DFT results

According to PW91, zinc-blende GaAs (remark: doubtful: the k-mesh, or the interpolation on it, may be too coarse) has a Voigt–Reuss–Hill shear modulus of 39.05 GPa, an E_VRH of 96.51 GPa, an elastic stiffness c11 of 98.35 GPa, an elastic stiffness c12 of 42.09 GPa, an elastic stiffness c44 of 48.65 GPa and a Poisson's ratio ν_H in the Hill approximation of 0.236. When it is measured, the shear modulus is 46.6 GPa, the Young's modulus is 116 GPa, the C11 is 118.8 GPa (single crystal, 300 K), the C12 is 53.8 GPa (zinc blende, 300 K), the C44 is 59 GPa (cubic, single crystal, 298 K, adiabatic) and the Poisson's ratio is 0.24.
According to MACE-MPA-0 (machine-learned potential), Mn3Pd3SiGe2 (P-62m) has a Voigt–Reuss–Hill shear modulus of 52.76 GPa, an E_VRH of 138.7 GPa, an elastic stiffness c11 of 227.3 GPa, an elastic stiffness c12 of 99.51 GPa, an elastic stiffness c13 of 103.6 GPa and an elastic stiffness c33 of 120.6 GPa.
At the PET-OMat-S (machine-learned potential) level, NbMnN (I4₁md) (remark: doubtful: it relaxed to a cell whose proportions differ from the given one's by over 8%) shows a Voigt–Reuss–Hill shear modulus of 59.81 GPa, an E_VRH of 154.0 GPa, an elastic stiffness c11 of 358.9 GPa, an elastic stiffness c12 of 140.3 GPa, an elastic stiffness c13 of 74.23 GPa and an elastic stiffness c33 of 88.32 GPa.
According to GFN1-xTB (tight binding), Ga₂Al₂As₃P (Fmm2) has a Voigt–Reuss–Hill shear modulus of 31.48 GPa, an E_VRH of 81.08 GPa, an enthalpy of mixing ΔH_mix from the P4̄m2 end members GaAlAs₂ and GaAlP₂ of -18.52 meV atom⁻¹, a Poisson's ratio ν_H in the Hill approximation of 0.288, an empirically estimated Vickers hardness of 4.754 GPa and a longitudinal wave speed c_L in a polycrystal of 5.046 km/s.
According to MACE-MPA-0 (machine-learned potential), Rb₃AgCr₂O₈ (P3̄m1) has a Voigt–Reuss–Hill shear modulus of 4.66 GPa, an E_VRH of 13.21 GPa, an elastic stiffness c11 of 34.38 GPa, an elastic stiffness c12 of 28.54 GPa, an elastic stiffness c13 of 13.54 GPa and an elastic stiffness c33 of 57.78 GPa.
At the PBEsol level, Al₂SnO₅ (Cmcm) shows a Voigt–Reuss–Hill shear modulus of 81.23 GPa, an E_VRH of 211.2 GPa, a Γ-point frequency of the computational cell's topmost phonon branch of 850.4 cm^-1, a Poisson's ratio ν_H in the Hill approximation of 0.300, a longitudinal wave speed c_L in a polycrystal of 7.733 km/s and a polycrystalline transverse sound velocity of 4.132 km/s.
According to MACE-MPA-0 (machine-learned potential), SnSi2HfO8 (Pmmm) has a Voigt–Reuss–Hill shear modulus of 127.3 GPa, an E_VRH of 321.8 GPa, a Γ-point frequency of the computational cell's topmost phonon branch of 822.0 cm^-1 and an enthalpy of mixing ΔH_mix from the Pmmm end members Sn₃HfO₈ and Si₃HfO₈ of 22.29 meV atom⁻¹.
According to PBEsol, Mg₂Zn₃CdO₆ (Cm) has a Voigt–Reuss–Hill shear modulus of 36.07 GPa, an E_VRH of 98.83 GPa, a Γ-point frequency of the computational cell's topmost phonon branch of 579.1 cm^-1, an enthalpy of mixing ΔH_mix from the P3m1 end members MgZn₂O₃ and MgCd₂O₃ of 11.54 meV atom⁻¹, a Poisson's ratio ν_H in the Hill approximation of 0.370 and a longitudinal wave speed c_L in a polycrystal of 5.895 km/s.
At the PET-MAD-S 1.6 (machine-learned potential) level, TiNb₂MoN₄ (P6̄m2) shows a Voigt–Reuss–Hill shear modulus of 200.4 GPa, an E_VRH of 479.4 GPa, an elastic stiffness c11 of 489.5 GPa, an elastic stiffness c12 of 138.2 GPa, an elastic stiffness c13 of 121.9 GPa and an elastic stiffness c33 of 634.6 GPa.
At the PET-OMat-S (machine-learned potential) level, ordered Hf₀.₂Ti₀.₈N (I4/m) shows a Voigt–Reuss–Hill shear modulus of 146.1 GPa, an E_VRH of 369.9 GPa, an elastic stiffness c11 of 486.1 GPa, an elastic stiffness c12 of 154.9 GPa, an elastic stiffness c13 of 141.8 GPa and an elastic stiffness c33 of 526.8 GPa. In experiments on Hf0.2Ti0.8N (alloy, Fm-3m), the Young's modulus is 447 GPa (film, Berkovich nanoindentation).
At the PET-MAD-S 1.6 (machine-learned potential) level, In₄As₂NSb (Pm) shows a Voigt–Reuss–Hill shear modulus of 26.38 GPa, an E_VRH of 69.23 GPa and a Γ-point frequency of the computational cell's topmost phonon branch of 474.3 cm^-1.
At the SevenNet-0 (machine-learned potential) level, TaNb2VO8 (C222) (remark: doubtful: it relaxed to a cell whose proportions differ from the given one's by over 8%) shows a Voigt–Reuss–Hill shear modulus of 22.47 GPa, an E_VRH of 63.77 GPa, a Γ-point frequency of the computational cell's topmost phonon branch of 655.5 cm^-1, a Poisson's ratio ν_H in the Hill approximation of 0.419, a longitudinal wave speed c_L in a polycrystal of 5.351 km/s and a polycrystalline transverse sound velocity of 1.998 km/s.